DFT results

monoclinic Ge1 N4 Si2 (Pm, No. 6), under biaxial strain of +0.75% in the (100) plane by MACE-MPA-0 (machine-learned potential) => mean atomic volume 11.3 Å^3/atom
cubic Ba2 O6 Sn1 Ti1 (Fm-3m, No. 225), under an applied pressure of 6 GPa by rVV10 => computed band-gap energy 2.88 eV
elpasolite Cs2AgBiBr6, under biaxial strain of -2.4% in the (001) plane by PBE => energy relative to the unstrained structure 5.387 meV/atom, average in-plane stress (tensile positive) -1.025 GPa
orthorhombic Ag1 Al1 S1 Se1 (I2_12_12_1, No. 24), under biaxial strain of -2% in the (001) plane by PBEsol => lowest Γ-point phonon frequency excluding acoustic modes (imaginary reported as negative) 10.62 1/cm
GeSi6C (Pm) by SCAN => computed band-gap energy 0.00 eV
orthorhombic ordered Hf0.75Zr0.25O2 (Pmm2, No. 25) by PBEsol => lattice parameter a 3.561 Å, b 7.121 Å, lattice parameter c 5.142 Å, volumetric mass density 9.611 g cm⁻³, average nearest-neighbor distance 2.061 Å, shortest center-to-vertex distance in the Zr coordination polyhedron 2.072 Å
Ba2CaWS6 (I4/m), +1% biaxial strain in the (100) plane by HSE06@PBE => computed direct band gap 1.326 eV
sinoite (Si2N2O), under biaxial strain of -1.5% in the (010) plane by r2SCAN => electron effective mass 0.45 m₀
rhombohedral ordered ZnSe0.5Te0.5 (R3m, No. 160) by PBEsol => mean atomic volume 25.2 Å^3/atom
Cd5S3SeTe (R3m) by PBE => formation energy from the elements -0.59 eV atom⁻¹
Li3Bi (Fm-3m), at 2 GPa by PBEsol => reciprocal of the direction-averaged inverse hole effective mass 0.212 m₀
monoclinic ordered Sc0.5In0.5N (Cm, No. 8) by PBEsol => reciprocal of the direction-averaged inverse hole effective mass 0.542 m₀
WTi2VO8 (Pm) by r2SCAN => magnetic moment per atom 0.17 Bohr magnetons per atom
θ-Al2Cu, under an applied pressure of 3 GPa by r²SCAN+D4 => DOS near EF (about ±0.2 eV) 0.309 states/eV per atom
monoclinic ordered Ta0.6Nb0.4C (C2/m, No. 12), -1% [010] uniaxial strain by LDA => DOS near EF (about ±0.2 eV) 0.323 states/eV per atom, energy relative to the unstrained structure 1.908 meV/atom, σ_uniaxial (tensile > 0) -5.504 GPa
TaWMoN3 (Amm2) by PBEsol => DOS near EF (about ±0.2 eV) 0.446 states/eV per atom
A7 Sb, under biaxial strain of +1% in the (0001) plane by MACE-MPA-0 (machine-learned potential) (remark: without LO-TO splitting) => ω_max(Γ) 161 1/cm [experiment: Sb (R-3m): highest zone-centre phonon 150 cm⁻¹ (at room temperature, by Raman spectroscopy, on crystalline antimony of 99.999% purity)]
Al5PAs4 (R3m), +3% biaxial strain in the (0001) plane, other dimensions held by GFN1-xTB (tight binding) => energy relative to the unstrained structure 17.87 meV/atom, average in-plane stress (tensile positive) 4.077 GPa
cubic La2 O6 Ti1 V1 (Fm-3m, No. 225) by PBEsol (remark: doubtful) => formation energy from the elements -3.16 eV atom⁻¹
monoclinic C1 Ge3 Si3 Sn1 (Cm, No. 8), under biaxial strain of +3% in the (001) plane by PBEsol => longest Si–X distance (X = first-shell neighbor) 2.418 Å, strain along the (001) plane normal -1.997 %
Y2Al3BN6 (Cm), at 3 GPa by PBE => mean atomic volume 12.1 Å^3/atom
tetragonal ordered Hf0.25Zr0.5Ti0.25O2 (P-4m2, No. 115) by r2SCAN => computed band-gap energy 2.64 eV
trigonal Al1 As1 Ga1 N1 (P3m1, No. 156), under biaxial strain of +1.6% in the (0001) plane by PBEsol => strain along the (0001) plane normal -0.899 %
tetragonal Cu1 Li2 Na1 Se4 Ti1 (P-42m, No. 111) by GLLB-SC (remark: doubtful) => reciprocal of the direction-averaged inverse hole effective mass 1.417 m₀